Calculated properties

HfZr2S3Se3 (R3) | HSE06+D3(BJ) | calculated energy band gap 1.35 eV
PbSrTeO<sub>6</sub> (P312, trigonal) | WC | calculated energy band gap 1.88 eV
Zn<sub>6</sub>CdSe<sub>7</sub> (R3m, rhombohedral) | DD-RSH-CAM | calculated energy band gap 2.21 eV
Tl<sub>2</sub>Cu<sub>2</sub>SiGeSe<sub>8</sub> (C2, monoclinic) | HSE06 | calculated energy band gap 1.19 eV
distrontium stannate (Sr<sub>2</sub>SnO<sub>4</sub>) (P4<sub>2</sub>/ncm, tetragonal) | TPSS | calculated energy band gap 3.16 eV; vs lab value: Sr2SnO4 (Cmce): optical gap = 4.6 eV (roughly, at an unstated temperature, by optical absorption)
zinc-blende iridium mononitride | HSE06 | calculated energy band gap 0.00 eV
Sn<sub>6</sub>Cu<sub>3</sub>Ag<sub>2</sub>Pd (P3m1, trigonal), +2% [0001] uniaxial strain | PBEsol | calculated energy band gap 0.00 eV
Nb5Te4 (I4/m), +3% uniaxial strain along [001], other dimensions held | r²SCAN | calculated energy band gap 0.00 eV
calcium metavanadate (CaV<sub>2</sub>O<sub>6</sub>) (C2/m, monoclinic), (001) in-plane biaxial strain of -1.2% | HSE06 | calculated energy band gap 4.51 eV
TaMoCo4 (P-3m1) | HSE06 | calculated energy band gap 0.00 eV
Cu<sub>2</sub>AgI<sub>4</sub> (P-42m, tetragonal) | HSEsol | calculated energy band gap 0.00 eV
AgSc2CSn (P4/mmm) | vdW-DF | calculated energy band gap 0.00 eV
iridium(IV) fluoride (IrF<sub>4</sub>) (Fdd2, orthorhombic), under an applied pressure of 5 GPa | HSE12s | calculated energy band gap 2.20 eV
ε-cobalt monosilicide, uniaxially strained by +2% along [111], zero transverse strain | PBEsol | calculated energy band gap 0.00 eV
Ag<sub>4</sub>Au<sub>5</sub>Sb (P3m1, trigonal) | optB88-vdW | calculated energy band gap 0.00 eV
Fe<sub>5</sub>NbHf<sub>4</sub> (P4/mmm, tetragonal), spin-unpolarized | LDA (VWN) | calculated energy band gap 0.00 eV